First-principles data

[MACE-MPA-0 (machine-learned potential)] tetragonal Pt4Ir (space group I4/m), under uniaxial strain of +2% in the [110] direction: atomic volume = 15.4 A^3/atom
[PET-OMat-S (machine-learned potential)] trigonal Nb2TaSiC4 (space group P3m1): atomic volume = 13.4 A^3/atom
[rVV10] monoclinic ordered ScBr2I0.5Cl0.5 (space group Cm): atomic volume = 31.2 A^3/atom
[PBEsol] L12 Pt3In (space group Pm-3m), +1.6% biaxial strain in the (111) plane: atomic volume = 16.2 A^3/atom [lab value: unstrained Pt3In (Pm-3m): volume = 15.86 Å³/atom (diffraction)]
[HSE06] tetragonal MoCs2F5 (space group P4/mmm) (remark: not the ground state): atomic volume = 23.8 A^3/atom
[MACE-MPA-0 (machine-learned potential)] tetragonal ordered KIn0.5Ga0.5S2 (space group I-4): atomic volume = 28.4 A^3/atom
[HSE06] orthorhombic ordered Ga0.5In0.5As0.75Sb0.25 (space group Fmm2): atomic volume = 27.1 A^3/atom
[PBEsol] trigonal MgRbSbI6 (space group P312): atomic volume = 44.9 A^3/atom
[PBEsol] Ga4Bi3As (space group R3m): atomic volume = 29.4 A^3/atom
[PBEsol] TiWPt6 (space group P-6m2): atomic volume = 14.9 A^3/atom
[r2SCAN] rhombohedral Ag2ScNaCl6 (space group R3), -0.75% (0001) biaxial strain: atomic volume = 23.8 A^3/atom
[r2SCAN] delafossite PdRhO2: atomic volume = 12.0 A^3/atom
[PBEsol] tetragonal CuIrMo6 (space group P4/mmm): atomic volume = 14.6 A^3/atom
[r2SCAN] hexagonal Ti2Hf (space group P-62m): atomic volume = 19.0 A^3/atom
[PET-OMat-S (machine-learned potential)] MgCoSb (space group F-43m): atomic volume = 18.5 A^3/atom
[Stillinger-Weber (force field)] rhombohedral ordered ZnS0.2Se0.8 (space group R3m): atomic volume = 22.2 A^3/atom
[r²SCAN+D4] monoclinic InTlRbCsO4 (space group P2/m): atomic volume = 16.8 A^3/atom
[r2SCAN] tetragonal Pb2CsF5 (space group I4/mmm): atomic volume = 19.4 A^3/atom
[LDA] monoclinic ZrS3 (space group P21/m), under uniaxial strain of +2% in the [100] direction: atomic volume = 19.9 A^3/atom
[rev-vdW-DF2] rhombohedral SiP (space group R-3m), under an applied pressure of 1.5 GPa: atomic volume = 19.7 A^3/atom [lab value: SiP (Cmc21) at ambient pressure: volume = 20.64 Å³/atom (293 K, diffraction)]
[PET-MAD-S 1.6 (machine-learned potential)] rhombohedral ordered Sn0.125Si0.875 (space group R3m), -1% (0001) biaxial strain: atomic volume = 21.5 A^3/atom
[SevenNet-0 (machine-learned potential)] tetragonal Al5Ni4Ta2Ge (space group I4/mmm): atomic volume = 13.8 A^3/atom
[OFR2] monoclinic PdLa2Si3 (space group C2): atomic volume = 21.4 A^3/atom
[BEEF-vdW] orthorhombic AlGa2Sb3 (space group Cmc21): atomic volume = 30.6 A^3/atom
[MACE-MPA-0 (machine-learned potential)] tetragonal SnAu2 (space group I4/mmm): atomic volume = 20.7 A^3/atom
[r2SCAN] trigonal RuTa2 (space group P-3m1): atomic volume = 16.3 A^3/atom
[HSE12s] monoclinic Zr2HfBC (space group C2/c): atomic volume = 16.1 A^3/atom
[LDA] cubic AlLa (space group Pm-3m): atomic volume = 25.8 A^3/atom
[optB88-vdW] SnSe2 (space group R-3m): atomic volume = 27.4 A^3/atom [lab value: SnSe2 (P-3m1): volume = 25.64 Å³/atom (diffraction)]
[r2SCAN] A15 RhNb3, -2% (111) biaxial strain: atomic volume = 16.7 A^3/atom [lab value: unstrained RhNb3 (Pm-3n): volume = 16.73 Å³/atom (diffraction)]
[PET-OMAD-S (machine-learned potential)] Rh5Cd (space group P4/mmm), -1.2% uniaxial strain along [110]: atomic volume = 14.2 A^3/atom
[PET-OMat-S (machine-learned potential)] AlNbO4 (space group F-43m): atomic volume = 24.4 A^3/atom